DFT results

Formula, Space group, System, Method, Remark, Result, experiment
YTlTe2, #166, -, DFT (PBEsol), -, highest Gamma-point phonon wavenumber of the calculated cell 175.7 cm-1, -
KHg2BSe2S2, Pmn21, -, PBEsol+D3(BJ), doubtful, D(E) averaged from about 0.4 eV below to about 0.4 eV above E_F 0.113 states/eV per atom, -
La4ZnIn, #123, -, DFT (PBEsol), -, min. optical phonon freq. at Γ (imag. as negative) 35.58 cm-1, -
TaAl, #65, -, HSE06 hybrid DFT, -, D(E) averaged from about 0.2 eV below to about 0.2 eV above E_F 0.289 states/eV per atom; ⟨v_F⟩ 7.307 10⁵ m/s, -
antiperovskite Ti3AlC, -, "+2.4% equibiaxial strain in (001), other strain components zero", HSE06 hybrid DFT, -, calculated energy gap 0.0 eV, -
ordered Li3Sb0.5As0.5, #129, "m/n superlattice, m = 2, n = 2", DFT (PBEsol), -, cell volume per atom 16 Å^3/atom, -
RuO2, Pa-3, -, HSE06 hybrid DFT, -, D(E) averaged from about 0.4 eV below to about 0.4 eV above E_F 0.292 states/eV per atom, -
CsAuF5, #12, -, r2SCAN meta-GGA, -, elastic Debye temperature θ_D 168.8 K, -
LaSc2In3, #123, -, PET-OMat-S (machine-learned potential), -, cell volume per atom 25 Å^3/atom, -
RbLiTlSb, R3m, -, DFT (PBEsol), -, enthalpy of formation -0.4 eV per atom, -
TaIrRhZn, Imm2, -, r2SCAN+D3(BJ), -, D(E) averaged from about 0.4 eV below to about 0.4 eV above E_F 0.281 states/eV per atom, -
WV2Si6, #21, -, PBEsol+DMFT, -, calculated energy gap 0.0 eV, -
Pb2SnSSe2, #164, -, BEEF-vdW, doubtful, hole conductivity effective mass (directional harmonic mean) 0.128 m_e, -
Ta10CoRh, #139, -, vdW-DF2, -, calculated energy gap 0.0 eV, -
Ta2Nb2Pt, #8, -, HSE06 hybrid DFT, -, enthalpy of formation -0.3 eV per atom, -
LaHS2, #11, under uniaxial strain of -1% in the [100] direction, r2SCAN meta-GGA, -, cell volume per atom 22 Å^3/atom, -
RbCsMgBrCl3, #107, "+3% equibiaxial strain in (001), other strain components zero", DD-r2SCANH, -, calculated lowest direct band-gap energy E_dir 7.789 eV, -
Cs2Au2HfSe3S, #1, lattice parameters set to Cs2Ag2HfSe3S values, rev-vdW-DF2, -, calculated energy gap 0.9 eV, -
AuCOBr, Pmmn, -, r2SCAN+D3(BJ), -, cell volume per atom 24 Å^3/atom, -
Li4H2O2BrCl, #6, -, DFT (PBEsol), -, elastic Debye temperature θ_D 355.3 K, -
AgTaCl6, #148, -, HSE06 hybrid DFT, -, min. optical phonon freq. at Γ (imag. as negative) 31.47 cm-1, -
Sr6Ir3Zn2Cd, #8, -, MACE-MPA-0 (machine-learned potential), -, cell volume per atom 34 Å^3/atom, -
AlB2-type YB2, P6/mmm, -, r2SCAN meta-GGA, -, "bulk resistivity × MFP, c direction 15.03 10⁻¹⁶ Ω m²", -
Ca3Mg, #187, -, r2SCAN meta-GGA, -, enthalpy of formation 0.1 eV per atom, -
ScGa2, #191, -, r2SCAN meta-GGA, -, cell volume per atom 18 Å^3/atom, ScGa2 (Imma): volume 18.06 Å³/atom (diffraction)
ordered Sc0.5In0.5N, #164, -, r2SCAN meta-GGA, -, electron band mass 0.44 m_e, -
TiCu2Sn, #123, -, DFT (PBEsol), -, enthalpy of formation -0.2 eV per atom, -
KScSSe, #156, -, WC, -, enthalpy of formation -1.7 eV per atom, -
HfRuI2Br4, #12, -, PET-MAD-S 1.6+D3(BJ) (machine-learned potential), -, cell volume per atom 31 Å^3/atom, -
MgRuGa, #47, under biaxial strain of +2.4% in the (100) plane, MACE-MPA-0 (machine-learned potential), -, min. optical phonon freq. at Γ (imag. as negative) 136.6 cm-1, -
Ba3NiO4, #167, under uniaxial strain of -2.4% in the [11-20] direction, MACE-MPA-0+D3(BJ) (machine-learned potential), -, "energy relative to the unstrained structure 3.674 meV per atom; σ (uniaxial, tension positive) -2.706 GPa", -
Ta2HfC2Si, #107, lattice parameters set to Ta2NbC2Si values, r2SCAN meta-GGA, -, D(E) averaged from about 0.2 eV below to about 0.2 eV above E_F 0.314 states/eV per atom, -